Calculated properties

According to TASK, LaBiAl2O6 (space group Imm2) (ε_[100] = -1.5%, uniaxial) has a calculated smallest direct gap of 4.877 eV.
According to HLE17, Sr2CaO3 (space group P-3m1) (+0.5% biaxial strain in the (0001) plane) has a calculated smallest direct gap of 4.530 eV.
At the DFT-LDA level, BeZn3Te4 (space group P-43m) shows a calculated smallest direct gap of 1.534 eV.
At the hybrid DFT (HSE06) level, AlB2N3 (space group Cm) ((001) in-plane biaxial strain of -1%) shows a calculated smallest direct gap of 4.647 eV.
According to DD-r²SCANH, ScInS3 (space group P21/m) has a calculated smallest direct gap of 3.341 eV.
According to r²SCAN+D3(BJ), K2ThBr6 (space group P-31m) (ε_[11-20] = +2%, uniaxial) has a calculated smallest direct gap of 4.491 eV.
According to HSEsol, CaSb2SnO6 (space group R3) has a calculated smallest direct gap of 4.317 eV.
At the PBEsol+D3(BJ) level, Na3AsSe4 (space group I-43m) shows a calculated smallest direct gap of 0.605 eV.
At the MS2 level, Cs2LiLuCl6 (space group Fm-3m) shows a calculated smallest direct gap of 5.731 eV.
At the EV93 level, ordered Mg0.75Hg0.25S (space group P-43m) shows a calculated smallest direct gap of 2.529 eV.
According to DFT-LDA, Sr3As2 (space group P-3m1) has a calculated smallest direct gap of 0.743 eV.
When BaZrN2 (P4/nmm) is measured, the smallest direct gap is 1.99 eV (298 K, diffuse reflectance). According to sX-LDA, BaZrN2 (space group P4/nmm) has a calculated smallest direct gap of 1.734 eV.
At the SCAN level, LiScPtSi (space group F-43m) (+2% biaxial strain in the (001) plane, other dimensions held) shows a calculated smallest direct gap of 1.639 eV.
According to hybrid DFT (HSE06), ordered SrCaMgAs0.5P1.5 (space group Cm) has a calculated smallest direct gap of 2.045 eV.
According to DD-RSH-CAM, Ca2SnF8 (space group C2/m) has a calculated smallest direct gap of 11.41 eV.
When ZnSe0.5Te0.5 (alloy, F-43m) is measured, the band gap is 2.12 eV. At the DFT (r2SCAN) level, ordered ZnSe0.5Te0.5 (space group R3m) shows a calculated smallest direct gap of 1.042 eV.
According to r²SCAN-L, ordered ZnS0.5Se0.5 (space group R3m) ((0001) in-plane biaxial strain of +2%) has a calculated smallest direct gap of 1.712 eV.
According to DSH, Al6WO12 (space group R-3) has a calculated smallest direct gap of 5.903 eV.
At the TPSSh level, LuScO2S (space group P4mm) shows a calculated smallest direct gap of 4.003 eV.
According to DFT (PBEsol), SrCa3Sn2O8 (space group Pm) has a calculated smallest direct gap of 2.804 eV.
According to HLE17, AlBN2 (space group P3m1) (P = 2.5 GPa) has a calculated smallest direct gap of 5.622 eV.
At the r²SCAN0 level, In2Al2As3Bi (space group Amm2) shows a calculated smallest direct gap of 0.664 eV.
According to HLE17, chalcopyrite ZnSnN2 (space group I-42d) has a calculated smallest direct gap of 0.663 eV.
According to evGW@r²SCAN, Ba2InO3F (space group P4/nmm) ((001) in-plane biaxial strain of -1%) has a calculated smallest direct gap of 5.220 eV.
At the optPBE-vdW level, ordered Sc0.5Al0.5N (space group I4_1/amd) ((001) biaxial strain, ε_∥ = +1.5%, ε_⊥ = 0) shows a calculated smallest direct gap of 1.147 eV.
According to hybrid DFT (HSE06), Ge3S5Se (space group R3) has a calculated smallest direct gap of 1.527 eV.
According to hybrid DFT (HSE06), Ca2PbS3 (space group P-3m1) has a calculated smallest direct gap of 2.819 eV and a hole mass (harmonic mean over directions) of 0.424 m_e.
At the DFT (PBEsol) level, Al6P3AsSb2 (space group P3m1) (ε_[0001] = +1%, uniaxial) (remark: doubtful: the gap is so narrow that the bands may be crossed or inverted) shows a calculated smallest direct gap of 0.099 eV.
Experiment gives unstrained MgWO4 (wolframite, monoclinic, P2/c) a band gap of 4.06 eV. At the r²SCAN+rVV10 level, wolframite-type MgWO4 ((001) biaxial strain, ε_∥ = +1.6%, ε_⊥ = 0) shows a calculated smallest direct gap of 3.842 eV.
According to AM05, ordered Cs0.5Rb0.5InBr3 (space group Cm) has a calculated smallest direct gap of 2.649 eV.
According to r²SCAN0, Tl2SrPb2Se4 (space group C2/m) has a calculated smallest direct gap of 2.186 eV.
At the DFT (r2SCAN) level, Li2S (space group Pnma) ((100) in-plane biaxial strain of -1.5%) shows a calculated smallest direct gap of 4.743 eV.